Simulation summary

We ran r2SCAN on Ni4GaSi7 [I41/a] and found that its magnetic moment is 0.00 μB per atom.
We ran r2SCAN on Gd₃TiO₅N(221) [Cmc2₁, #36] (remark: may be polar) and found that its surface energy per unit area is 1.24 J/m².
We ran an estimate of Ce³⁺'s light (PBEsol ΔSCF and a learned potential's force constants, scaled to measurement) on LaMg₂PN₄ [I4̄2m, #121] and found that its predicted energy of the 5d–4f luminescence of Ce³⁺ is 2.31 eV.
When Sr₆Mg₁₃Sb₁₃ [P3̄, #147] is calculated with r2SCAN, the cell volume per atom is 30.8 Å^3/atom.
We ran r2SCAN on Hf₂N₂Po [P6₃/mmc, #194] and found that its mass density is 11.61 g/cm3, its cohesive energy of the solid is 6.38 eV per atom and its D(EF) is 0.16 per eV per atom.
We ran r2SCAN on Hf2Ni3Pd3 [P63/mmc] and found that its K0 is 196 GPa.
When Sr₆Mn₂Fe₂O₁₃ [P4/mmm, #123] is calculated with r2SCAN, the shear modulus G is 76 GPa and the modulus of elasticity is 192 GPa.
In the lab, Li2MgSnSe4 (orthorhombic) shows a density of 3.867 g/cm³ (calculated from X-ray cell). When Li₂MgSnSe₄ [Pc, #7] is calculated with r²SCAN+rVV10, the mass density is 3.85 g/cm3, the ΔE vs. competing phases is -10 meV/atom and the cohesive energy of the solid is 3.51 eV per atom.